Simulation summary

[LDA (VWN)] InAlTl2Se4 (No. 121): mean electron effective mass = 0.33 m_e
[PBEsol+SOC] hcp elemental ruthenium (No. 194), (0001) face, 8.6-Å-thick slab: calculated band gap = 0.00 eV; vs experiment: bulk Ru (P63/mmc): band gap 0 eV (a metal, no gap)
[r2SCAN meta-GGA] Al2Ta3Zr3C4 (No. 164): formation energy = -0.80 eV/atom
[PET-OMAD-S (machine-learned potential)] Pb2Rh (No. 140), (101) face, 4.4-Å-thick slab: surface energy = 0.72 J/m2
[DFT (PBEsol)] AlSc2N3 (No. 71), (001) face, 9.2-Å-thick slab: electron affinity = 2.49 eV
[DFT-LDA] Fe3Ge (No. 221), (111) face, 6.2-Å-thick slab: work function = 4.62 eV
[DFT (PBE)] Al2GaN3 (No. 186): lattice constant a = 3.159 Å, lattice constant c = 15.32 Å
[r2SCAN meta-GGA] Si4GeC3 (No. 215), As_Ge center, 1 of 4 replaced: density of states within about 0.4 eV of the Fermi level = 0.040 states/eV per atom
[MS2] MgZnO2, (010) film, about 11 Å thick ({10-10} on the underlying hexagonal axes): electron affinity = 3.36 eV
[DFT-LDA] TiHfSr2O6 (No. 87), (100) face, 8.3-Å-thick slab: surface energy = 1.41 J/m2
[DFT (PBE)] Nb3CN2 (No. 187), neutral Vac_N center, 24 atoms per supercell: density of states within about 0.4 eV of the Fermi level = 0.371 states/eV per atom
[DFT (PBEsol)] Zn2PdPt (No. 47): calculated band gap = 0.00 eV
[DFT (PBEsol)] W2Nb (No. 164), (10-10) face, 15.6-Å-thick slab: density of states within about 0.2 eV of the Fermi level = 0.671 states/eV per atom
[DFT (PBE)] NaLiC2 (Imm2), Ca substituting for Li, 1 in 8 (remark: doubtful): net spin moment of the cell = 0.111 μB, largest spin moment on one atom = 0.006 μB
[DFT (PBEsol)] MgSiN2 (magnesium silicon nitride) (No. 156), Cu_Mg center, 1 of 9 replaced: net spin moment of the cell = 0.999 μB, largest spin moment on one atom = 0.348 μB
[DFT (PBE)] marcasite-type copper diselenide, (100) face, 7.5-Å-thick slab: work function = 4.95 eV
[DFT (PBEsol)] Ga4Ni3 (No. 12), (001) face, 13.7-Å-thick slab: work function = 4.47 eV
[DFT-LDA] NiFeCl4 (No. 12), 2D form, 1-layer-thick film: net magnetic moment = 1.00 μB/atom
[DFT (PBEsol)] WTaO4 (No. 109), (110) face, 7.4-Å-thick slab: work function = 4.86 eV
[r2SCAN meta-GGA] Cu2AgNi (No. 99): lattice constant a = 2.745 Å, lattice constant c = 6.714 Å, density = 9.640 g/cm³, mean distance to the nearest neighbour = 2.499 Å, shortest distance between two atoms = 2.425 Å
[DFT (PBE)] In (indium metal), slab cut parallel to the (001) plane, approximately 12 Å thick, with Ag on the outermost In sites (remark: doubtful): density of states within about 0.2 eV of the Fermi level = 0.315 states/eV per atom
[r²SCAN+SOC] Ag, (0001) film, about 7 Å thick, with Cu for the outermost Ag: calculated band gap = 0.00 eV
[r2SCAN meta-GGA] Ni3LiNa2O6 (No. 2): largest spin moment on one atom = 0.851 μB
[rVV10] Mo2W2Te5SSe2 (No. 8), As_Te center (site 4 of 5), 1 of 10 replaced: substitution energy = 0.52 eV